First-principles data

PBE0 run on ordered Hf0.5Ti0.5O2 in Pmn21, orthorhombic, antimony replacing titanium, 1 in 4 finished: computed largest energy gap near the Fermi level = 2.401 eV, computed energy of the lowest unoccupied state relative to the highest occupied state = 2.371 eV, net spin magnetization integrated over the cell = 1 μ_B, largest atomic spin magnetic moment = 0.259 μ_B [experimental value: Hf0.5Ti0.5O2 (orthorhombic, Pbcn): optical gap 3.42 eV (film, as deposited, indirect allowed transition, XPS Hf:Ti 0.48:0.52, optical absorption)]
PBE+D3(BJ) run on ordered In0.25Ga0.75Se0.75S0.25 in P3m1, trigonal finished: computed largest energy gap near the Fermi level = 0.794 eV, computed energy of the lowest unoccupied state relative to the highest occupied state = 0.794 eV
HSE run on Ga2AlP3 in P3m1, trigonal, silicon replacing gallium (site 2 of 2), 12.5% Si finished: computed largest energy gap near the Fermi level = 1.885 eV, computed energy of the lowest unoccupied state relative to the highest occupied state = 0.000 eV
GGA-PBE run on rhombohedral GeSe in R3m, rhombohedral, neutral missing selenium atom, 32-atom cell finished: computed largest energy gap near the Fermi level = 0.484 eV, computed energy of the lowest unoccupied state relative to the highest occupied state = 0.484 eV [experimental value: undoped GeSe (Pnma): band gap 1.08 eV (powder, optical reflectance)]
PBE0 run on SrCaAu4O8 in I-4 finished: computed largest energy gap near the Fermi level = 4.059 eV, computed energy of the lowest unoccupied state relative to the highest occupied state = 4.059 eV
HSE06@PBE run on ordered CdS0.25Se0.25Te0.5 in Pm, monoclinic finished: computed largest energy gap near the Fermi level = 0.838 eV, computed energy of the lowest unoccupied state relative to the highest occupied state = 0.838 eV
HSEsol run on BaCu2Se2 in I4/mmm finished: computed largest energy gap near the Fermi level = 1.197 eV, computed energy of the lowest unoccupied state relative to the highest occupied state = 1.197 eV [experimental value: BaCu2Se2 (Pnma): band gap 1.8 eV (powder, 295 K, diffuse reflectance)]
GGA-PBEsol run on Al3PAsSb in P3m1, trigonal, neutral arsenic on the phosphorus site, 24-atom cell finished: computed largest energy gap near the Fermi level = 0.350 eV, computed energy of the lowest unoccupied state relative to the highest occupied state = 0.350 eV
HSE06@PBE run on Cd4Hg2S3Se3 in P1, triclinic, neutral missing selenium atom (next to 3 Cd and 1 Hg), 24-atom cell finished: computed largest energy gap near the Fermi level = 1.741 eV, computed energy of the lowest unoccupied state relative to the highest occupied state = 1.741 eV
HSE run on Zn3InGaO6 in R3m, rhombohedral finished: computed largest energy gap near the Fermi level = 2.790 eV, computed energy of the lowest unoccupied state relative to the highest occupied state = 2.790 eV [experimental value: Zn3InGaO6 (amorphous): optical gap 2.95 eV (298 K, nominal target composition, film Zn content differs, Tauc plot)]
r²SCAN run on ordered In0.25Al0.75N in Pm, monoclinic, tin replacing indium, 1 in 4 finished: computed largest energy gap near the Fermi level = 2.334 eV, computed energy of the lowest unoccupied state relative to the highest occupied state = 0.000 eV
PBE0@PBE run on ordered CaHf0.5Zr0.5S3 in R3, rhombohedral, selenium replacing sulfur (site 2 of 2), 1 in 18 finished: computed largest energy gap near the Fermi level = 3.273 eV, computed energy of the lowest unoccupied state relative to the highest occupied state = 3.273 eV